First-principles data

- O8Si2SnTi [P3m1]: DFT (PBE) conduction-band effective mass 0.94 mₑ
- (100)-oriented O2Si surface [Pna2_1], 10.2 Å film: DFT-LDA (remark: doubtful: it includes the strain energy of another functional's geometry) γ_surf 2.27 J m⁻² [measured: O2Si (amorphous): mean surface energy = 0.27 J/m² (surface enthalpy)]
- GeSi9 [Cm], Ga_Si center (site 8 of 9), 1 in 27: r2SCAN meta-GGA (remark: doubtful: the k-points may have missed a band edge, or a crossing of bands) calculated largest gap near E_F 0.753 eV, calculated highest occupied to lowest unoccupied eigenvalue gap 0.000 eV
- 1T-SnSe2 [P-3m1], sheet, 1 layer: HSE06 hybrid DFT calculated smallest direct gap 1.803 eV [measured: bulk SnSe2 (P-3m1): smallest direct gap = 1.62 eV (optical measurement)]
- (110)-oriented InP surface, 16.8 Å film: DFT (PBE) electron affinity 4.29 eV [measured: electron affinity = 4.4 eV ((110) face, derived from the photoelectric threshold)]
- S3SeSr4 [Pm-3m]: DFT (PBEsol) conduction-band effective mass 0.39 mₑ
- InN2Sc [R-3m]: DFT (PBEsol) volume per atom 11.8 Å³/atom
- BN [P-6m2]: HSE06@PBE calculated smallest direct gap 5.801 eV [measured: BN (hexagonal (h-BN), P63/mmc): smallest direct gap = 6.4 eV (film, 300 K, photocurrent spectroscopy)]